First-principles data

ordered GaSe0.5S0.5 (P2/m, no. 10) | DFT (PBEsol) | bulk modulus B 32 GPa
TiCu2Al (P4/mmm) | EAM (force field) (remark: doubtful: it relaxed to a cell whose proportions differ from the given one's by over 8%) | lowest zone-center optical phonon frequency (negative if imaginary) 115.5 cm^-1
Fe7Pt (Pmmm, no. 47) | v2-sregTM | total magnetic moment per atom 2.34 μB/atom
PbCO3 (lead(II) carbonate) (R32, no. 155) | HSE06 hybrid DFT | density ρ 5.882 g/cm3 | average nearest-neighbor distance 1.543 Å | lattice constant a 5.214 Å | cell parameter along the c axis 9.612 Å | avg. NN distance at the Pb site (6 neighbors) 2.564 Å [experimental value: PbCO3 (cerussite, Pnma): density 6.55 g/cm³]
MnV5Cr2 (I4/mmm, no. 139) | HSE06 hybrid DFT | volume 12.0 Å³/atom
Na5InF8 (R-3m) | HSE06 hybrid DFT | computed band gap 6.71 eV
TiCoCuZn (F-43m, no. 216) | DFT (PBEsol) (remark: without LO-TO splitting) | highest-frequency Γ mode without LO–TO splitting 267 cm^-1
ordered In0.4Ga0.6N (Cm, no. 8) | DFT (PBEsol) | computed band gap 0.51 eV [experimental value: In0.4Ga0.6N (alloy, P63mc): band gap 2.05 eV (film, optical transmission)]
ordered GaAs0.4Sb0.6 (I-4m2, no. 119), +2.4% uniaxial strain along [110] | HSE06 hybrid DFT | volume 26.7 Å³/atom
Hf2Se3 (C2/m, no. 12), on the lattice of Hf2S3 | r2SCAN meta-GGA | bulk modulus B 128 GPa
AgFeSnSe4 (Imma, no. 74), +2% biaxial strain in the (001) plane, other dimensions held | DFT (PBEsol) | total magnetic moment per atom 0.14 μB/atom
Mo2Rh3 (I4/mmm, no. 139) | TM | computed band gap 0.00 eV
Ba2PbS3 (P-3m1, no. 164) | PBEsol+D3(BJ) (remark: doubtful) | harmonic average of the effective mass of holes over crystal directions 0.721 mₑ
ReMo2PtTe8 (P2/m, no. 10) | rev-vdW-DF2 | ΔH_f 0.01 eV/atom
BaRu2Ga5 (Immm, no. 71) | r2SCAN meta-GGA | volume 21.0 Å³/atom
BeZnTe2 (I-42d) | HSE06 hybrid DFT | computed lowest direct bandgap 2.863 eV
CaCoPtSi2 (I-4m2, no. 119) | DFT (PBEsol) | polycrystalline shear wave velocity 2.924 km s⁻¹ | Debye temperature from elastic constants 387.0 K
BaNa2GeSSe3 (Cmc21, no. 36) | r2SCAN meta-GGA | harmonic average of the effective mass of holes over crystal directions 1.107 mₑ | energy relative to the Cm ordering -2.610 meV/atom
ScSbS (P4/nmm, no. 129) | r2SCAN meta-GGA (remark: doubtful: the k-mesh, or the interpolation on it, may be too coarse) | N(E) within ~0.2 eV of E_F 0.036 states/eV per atom
PdSn3P4 (Pmm2, no. 25) | SevenNet-l3i5 (machine-learned potential) | volume 25.1 Å³/atom
YLuAu6 (Pmm2, no. 25), -0.75% uniaxial strain along [001] | r2SCAN meta-GGA | N(E) within ~0.2 eV of E_F 0.320 states/eV per atom | ΔE vs. the undeformed cell 0.353 meV/atom | uniaxial stress σ (positive in tension) -0.840 GPa
ordered SbScSe1.5Te1.5 (R3m, no. 160), -1.5% biaxial strain in the (0001) plane, other dimensions held | HSE06+D3 | computed band gap 0.66 eV
KTaO3 (Pm-3m) | DFT-LDA | volume 12.3 Å³/atom [experimental value: volume 12.69 Å³/atom (298 K, diffraction)]
Cu2CrGeSe4 (Pmn21, no. 31) | GAM | total magnetic moment per atom 0.50 μB/atom
ordered Bi2S0.5Te2.5 (Cm, no. 8), +2.25% shear strain between [010] and [001] | MACE-MPA-0+D3(BJ) (machine-learned potential) | ΔE vs. the undeformed cell 1.099 meV/atom | shear stress 0.479 GPa
NpPd2Si2 (I4/mmm, no. 139), +1.2% biaxial strain in the (110) plane | r2SCAN meta-GGA (remark: not the ground state) | N(E) within ~0.2 eV of E_F 0.734 states/eV per atom | electron spin polarization in an energy window around E_F 13.25 % | ΔE vs. the undeformed cell 3.472 meV/atom | half-trace of the in-plane stress tensor (compression negative) 2.363 GPa
Ag6InSn (P-6m2, no. 187) | PET-OMAD-S (machine-learned potential) | volume 17.9 Å³/atom
LaPtSbO6 (P-31c, no. 163) | DFT (PBEsol) (remark: doubtful) | harmonic average of the effective mass of holes over crystal directions 2.703 mₑ
V2Cr3 (I4/mmm), -3% biaxial strain in the (001) plane | LAK | N(E) within ~0.2 eV of E_F 0.631 states/eV per atom
C2H6Br5SeTa (Cmc21, no. 36), on the lattice of C2H6Cl5SeTa | r²SCAN+D3(BJ) | average nearest-neighbor distance 1.689 Å | first-shell ⟨d⟩ at the Br site 2.454 Å
Ba2SrTlO (P4/mmm, no. 123) | r2SCAN meta-GGA | density ρ 6.134 g/cm3 | average nearest-neighbor distance 2.884 Å | lattice constant a 5.573 Å | cell parameter along the c axis 5.079 Å | avg. NN distance at the Tl site (12 neighbors) 3.827 Å
Pd4AuNiSn4 (Pm, no. 6) | MACE-MPA-0 (machine-learned potential) | volume 19.3 Å³/atom